r2SCAN meta-GGA predicts that a random alloy of Ir0.254Pd0.746 (Fm-3m) has a V/N of 14.7 Å³/atom.
r2SCAN+U predicts that a random substitutional alloy of YTi<sub>x</sub>Al<sub>1−x</sub>O<sub>3</sub> (x = 0.625) (Pnma) has a V/N of 11.1 Å³/atom.
r2SCAN meta-GGA gives a random substitutional alloy of Ni<sub>x</sub>Fe<sub>1−x</sub>Al (x = 0.5) (Pm-3m) a V/N of 12.0 Å³/atom.
r2SCAN meta-GGA predicts that a random substitutional alloy of LuScSi<sub>2</sub>O<sub>7</sub> (C2/m) has a V/N of 12.0 Å³/atom.
r2SCAN meta-GGA predicts that KVO<sub>2</sub>(SO<sub>4</sub>)·3H<sub>2</sub>O (P2<sub>1</sub>) has a V/N of 10.4 Å³/atom.
r2SCAN meta-GGA predicts that a random substitutional alloy of In<sub>x</sub>Al<sub>1−x</sub>N (x = 0.25) (P6<sub>3</sub>mc) has a V/N of 11.6 Å³/atom.
r2SCAN meta-GGA predicts that a random alloy of Ir0.492Pd0.508 (Fm-3m) has a V/N of 14.5 Å³/atom.
r2SCAN+U predicts that a random alloy of Sr2V0.733Rh0.267O4 (I4/mmm) has a V/N of 13.3 Å³/atom.
r2SCAN+U predicts that a random substitutional alloy of NiMn<sub>x</sub>Cu<sub>1−x</sub>F<sub>6</sub> (x = 0.25) (R-3) has a V/N of 11.3 Å³/atom.
r2SCAN+rVV10 predicts that TaRhTe<sub>2</sub> (P2<sub>1</sub>/c) has a V/N of 24.2 Å³/atom.
r2SCAN+rVV10 predicts that a random substitutional alloy of Mg<sub>x</sub>Mn<sub>1−x</sub>Te (x = 0.875) (P6<sub>3</sub>mc) has a V/N of 33.1 Å³/atom.
r2SCAN meta-GGA gives spinel CuCr<sub>2</sub>Se<sub>4</sub> a V/N of 19.9 Å³/atom. Experimentally, it has a volume of 19.72 Å³/atom (293 K, diffraction).